At the MACE-MPA-0 (machine-learned potential) level, FeNi4 (C2/m) shows a softest optical mode frequency at q = 0 (negative if unstable) of 147.9 1/cm.
At the revPBE level, PtIn2 (Fm-3m) shows a theoretical band-gap energy of 0.00 eV.
According to r2SCAN, the (110) facet of cubic Cu (Fm-3m) (5.1 Å thick) (remark: doubtful: it includes the strain energy of another functional's geometry) has a γ_surf of 1.80 J/m^2. Experiment gives Cu (Fm-3m) a mean surface energy of 1.67 J/m² (near melting point).
According to PET-OMat-S (machine-learned potential), MoWSi2O8 (Immm) has a v_t (polycrystal) of 4.387 km s⁻¹ and a Debye temperature Θ_D from the average sound velocity of 673.4 K.
According to LDA, a Cl atom occupying a Se lattice site in hexagonal S3SeW2 (P-6m2) (doped with 25% chlorine) (remark: doubtful) has a total magnetization of the cell of 0.001 μ_B and a largest local magnetic moment (spin contribution) of 0.001 μ_B.
At the rev-vdW-DF2 level, a neutral N vacancy (site 1 of 4) in AlB3N4 (Pm) (32-atom cell) shows an average outward relaxation of the first-neighbor shell around the defect of 0.124 angstrom and a maximum change in position of a host atom of 0.357 angstrom.
According to PET-OMAD-S (machine-learned potential), the (010) facet of orthorhombic intermetallic WTa2 (Fmmm) (6.9 Å thick) has a γ_surf of 2.82 J/m^2.
At the PBE level, the (11-20) facet of rhombohedral ClF3Sr2 (R3m) (8.3 Å thick) shows a theoretical band-gap energy of 4.98 eV.
According to WC, cubic Pt (Fm-3m) (remark: doubtful) has a density of states N(E) averaged over approximately E_F ± 0.4 eV of 1.570 states/eV per atom.
At the r2SCAN level, the (010) facet of orthorhombic magnesium zinc oxide MgZn2O3 (Cmc21) (17.0 Å thick) shows a theoretical band-gap energy of 2.15 eV. Measurements on MgZn2O3 (alloy, P63mc) find a band gap of 3.99 eV (film, optical transmission).
At the PET-OMat-S (machine-learned potential) level, a neutral Os monovacancy in cubic intermetallic Ta2VOs (Fm-3m) (32-atom supercell, referenced to the pure elements) shows an energy of formation of 4.25 eV.
At the PBE level, rhombohedral lithium tantalum niobium oxide Li2TaNbO6 (R3) shows a theoretical band-gap energy of 3.51 eV.
At the PBE0@PBE level, orthorhombic LaInO3 (Pnma) shows a theoretical band-gap energy of 4.76 eV.
At the PBE level, a neutral Sn-on-Zn antisite (site 2 of 2) in Zn2SnGeO6 (R3) (40-atom cell) shows an average outward relaxation of the first-neighbor shell around the defect of 0.212 angstrom and a maximum change in position of a host atom of 0.220 angstrom.
At the HSE06@PBE level, the (010) facet of orthorhombic lithium palladium oxide Li2PdO2 (Immm) (7.6 Å thick) shows a theoretical band-gap energy of 2.77 eV.
According to r2SCAN+rVV10, the (010) facet of beta-NaFeO2-type InLiSe2 (8.6 Å thick) has an ionization energy of 6.30 eV.